sodium zinc orthosilicate (Na2ZnSiO4) [No. 20]
functional: DFT (PBEsol)
volume: 12.8 Å³ per atom
measured: Na2ZnSiO4 (Pc): volume 12.51 Å³/atom (diffraction)

dihafnium sulfide (Hf2S) [No. 194], -1.6% isotropic strain within the (0001) plane
functional: DFT (PBEsol)
volume: 18.4 Å³ per atom

Zn3Ag3Au2 [No. 99]
functional: DFT (LDA)
volume: 15.0 Å³ per atom

MoP [P-6m2]
functional: DFT (PBEsol)
volume: 14.2 Å³ per atom
measured: volume 14.35 Å³/atom (diffraction)

SnZrBa2O6 [No. 123], -1.5% isotropic strain within the (100) plane
functional: DFT (PBEsol)
volume: 14.1 Å³ per atom

stumpflite (PtSb)
functional: DFT (PBEsol)
volume: 20.6 Å³ per atom
measured: volume 20.10 Å³/atom (diffraction)

manganomanganic oxide (Mn3O4) [No. 141], -1% isotropic strain within the (100) plane
functional: DFT (PBEsol)
remark: not the ground state
volume: 10.9 Å³ per atom
measured: unstrained Mn3O4 (I41/amd): volume 11.21 Å³/atom (diffraction)

MoWO6 [No. 85], -1.2% isotropic strain within the (001) plane
functional: DFT (PBEsol)
volume: 13.2 Å³ per atom

Sn2Si3Ge5 [No. 119], +3% isotropic strain within the (100) plane
functional: WC
volume: 25.5 Å³ per atom

Bi2La [No. 65]
functional: MACE-MPA-0 (machine-learned potential)
volume: 32.8 Å³ per atom

Al2AsSb [No. 160]
functional: DFT (LDA)
volume: 25.5 Å³ per atom

CuOsYLu [No. 216]
functional: DFT (PBE)
volume: 19.7 Å³ per atom

SnPb2S3 [Immm]
functional: DFT (PBEsol)
volume: 25.0 Å³ per atom

beta-trisilicon tetranitride, pressurized to 15 GPa
functional: GFN1-xTB (tight binding)
volume: 10.6 Å³ per atom
measured: Si3N4 (P63/m) at ambient pressure: volume 10.39 Å³/atom (200 K, diffraction)

A15 V3Ga [Pm-3n]
functional: SevenNet-0 (machine-learned potential)
volume: 13.7 Å³ per atom

monoclinic zirconium(IV) oxide, under uniaxial strain of +2% in the [001] direction
functional: rigid-ion Morse (force field)
volume: 11.9 Å³ per atom
measured: unstrained ZrO2 (P21/c): volume 11.73 Å³/atom (298 K, diffraction)